| Formula | Space group | Case | experiment | Theory | Remark | Result |
|---|---|---|---|---|---|---|
| MoRu2Zn | Fm-3m | - | - | HSEsol | - | Hill-averaged Poisson ratio 0.308; vL (polycrystal) 6.459 km s⁻¹; transverse elastic wave velocity in the polycrystal 3.399 km s⁻¹; Debye temperature (elastic) 474.6 K |
| Fe5 Ni1 Pt4 | Pmmm | - | - | LDA | - | Hill-averaged Poisson ratio 0.302; vL (polycrystal) 5.221 km s⁻¹; transverse elastic wave velocity in the polycrystal 2.780 km s⁻¹; Debye temperature (elastic) 397.9 K |
| ordered W0.5Mo0.5 | Fd-3m | - | - | PBEsol | - | Hill-averaged Poisson ratio 0.297; vL (polycrystal) 5.732 km s⁻¹; transverse elastic wave velocity in the polycrystal 3.082 km s⁻¹; Debye temperature (elastic) 410.8 K |
| Ag1 Nb6 Ni1 | Pm-3 | - | - | r2SCAN | - | Hill-averaged Poisson ratio 0.320; vL (polycrystal) 5.635 km s⁻¹; transverse elastic wave velocity in the polycrystal 2.898 km s⁻¹; Debye temperature (elastic) 375.4 K |
| cubic caesium cadmium chloride | - | - | - | r2SCAN | - | Hill-averaged Poisson ratio 0.293; vL (polycrystal) 3.846 km s⁻¹; transverse elastic wave velocity in the polycrystal 2.081 km s⁻¹; Debye temperature (elastic) 224.8 K |
| Cd1 La2 Mn1 O6 | R-3 | - | - | rVV10 | - | Hill-averaged Poisson ratio 0.381; vL (polycrystal) 5.228 km s⁻¹; transverse elastic wave velocity in the polycrystal 2.291 km s⁻¹; Debye temperature (elastic) 324.6 K |
| Cr4 Mo1 Zn1 | F-43m | - | - | r2SCAN | - | Hill-averaged Poisson ratio 0.304; vL (polycrystal) 6.802 km s⁻¹; transverse elastic wave velocity in the polycrystal 3.609 km s⁻¹; Debye temperature (elastic) 516.5 K |
| K2 O6 Ru1 Sc1 | Fm-3m | - | - | PBEsol | - | Hill-averaged Poisson ratio 0.252; vL (polycrystal) 7.758 km s⁻¹; transverse elastic wave velocity in the polycrystal 4.466 km s⁻¹; Debye temperature (elastic) 637.5 K |
| Pb1 Pt7 | Fm-3m | constrained to the Pt7Ge lattice | - | PBEsol | - | Hill-averaged Poisson ratio 0.398; vL (polycrystal) 4.381 km s⁻¹; transverse elastic wave velocity in the polycrystal 1.803 km s⁻¹; Debye temperature (elastic) 246.1 K |
| Nb3 Se1 | Pm-3n | - | - | PBEsol | - | Hill-averaged Poisson ratio 0.300; vL (polycrystal) 5.681 km s⁻¹; transverse elastic wave velocity in the polycrystal 3.035 km s⁻¹; Debye temperature (elastic) 396.3 K |
| Fe1 Ni3 | P63/mmc | - | Fe1 Ni3 (phase not stated): Debye temperature = 400 K (calorimetric, approximate value, specific heat) | r2SCAN | - | Hill-averaged Poisson ratio 0.294; vL (polycrystal) 6.276 km s⁻¹; transverse elastic wave velocity in the polycrystal 3.392 km s⁻¹; Debye temperature (elastic) 509.3 K |
| VFeCoPd | Pmmm | - | - | PBEsol | doubtful | Hill-averaged Poisson ratio 0.252; vL (polycrystal) 6.406 km s⁻¹; transverse elastic wave velocity in the polycrystal 3.688 km s⁻¹; Debye temperature (elastic) 532.1 K |
| caesium hexachloroniobate(V) | F-43m | - | - | HSE06 | - | Hill-averaged Poisson ratio 0.358; vL (polycrystal) 1.591 km s⁻¹; transverse elastic wave velocity in the polycrystal 0.747 km s⁻¹; Debye temperature (elastic) 74.98 K |
| rock-salt CsH | Fm-3m | - | - | PBEsol+D3(BJ) | - | Hill-averaged Poisson ratio 0.211; vL (polycrystal) 2.411 km s⁻¹; transverse elastic wave velocity in the polycrystal 1.459 km s⁻¹; Debye temperature (elastic) 157.2 K |
| Hf3 Mg1 N4 | Pm-3m | - | - | r2SCAN | - | Hill-averaged Poisson ratio 0.208; vL (polycrystal) 6.709 km s⁻¹; transverse elastic wave velocity in the polycrystal 4.072 km s⁻¹; Debye temperature (elastic) 597.2 K |
| Ba1 Bi1 N3 | Pm-3m | - | - | PBEsol | - | Hill-averaged Poisson ratio 0.344; vL (polycrystal) 4.261 km s⁻¹; transverse elastic wave velocity in the polycrystal 2.079 km s⁻¹; Debye temperature (elastic) 272.8 K |
| Bi1 C2 La6 Sb1 | Fm-3m | - | - | WC | - | Hill-averaged Poisson ratio 0.250; vL (polycrystal) 4.158 km s⁻¹; transverse elastic wave velocity in the polycrystal 2.400 km s⁻¹; Debye temperature (elastic) 262.6 K |
| Ca1 Cl6 In1 | Fm-3m | - | - | LDA | - | Hill-averaged Poisson ratio 0.385 |
| Cu7 Zn1 | Fm-3m | - | - | PBEsol | - | Hill-averaged Poisson ratio 0.375; vL (polycrystal) 4.842 km s⁻¹; transverse elastic wave velocity in the polycrystal 2.167 km s⁻¹; Debye temperature (elastic) 321.7 K |
| Co1 Cu3 | P4/nmm | - | - | PBEsol | - | Hill-averaged Poisson ratio 0.326; vL (polycrystal) 5.418 km s⁻¹; transverse elastic wave velocity in the polycrystal 2.755 km s⁻¹; Debye temperature (elastic) 412.2 K |
| Ba4 P2 S1 | Fd-3m | - | - | r2SCAN | - | Hill-averaged Poisson ratio 0.400 |
| ordered MgCd0.25Hg0.75LaIn | P-43m | constrained to the Mg4La4Zn3CdIn4 lattice | - | PBEsol | - | Hill-averaged Poisson ratio 0.380; vL (polycrystal) 3.428 km s⁻¹; transverse elastic wave velocity in the polycrystal 1.510 km s⁻¹; Debye temperature (elastic) 175.8 K |
| rock-salt TiC | Fm-3m | - | Poisson's ratio = 0.19, longitudinal speed of sound = 10.03 km/s (298 K), transverse speed of sound = 6.1 km/s (ceramic, 96% dense, pulse-echo ultrasonic), Debye temperature = 940 K (from elastic constants) | BLYP | - | Hill-averaged Poisson ratio 0.208; vL (polycrystal) 9.797 km s⁻¹; transverse elastic wave velocity in the polycrystal 5.948 km s⁻¹; Debye temperature (elastic) 890.9 K |
| ordered Sr0.25Ca0.75O | Pm-3m | - | - | WC | - | Hill-averaged Poisson ratio 0.227; vL (polycrystal) 7.284 km s⁻¹; transverse elastic wave velocity in the polycrystal 4.331 km s⁻¹; Debye temperature (elastic) 585.1 K |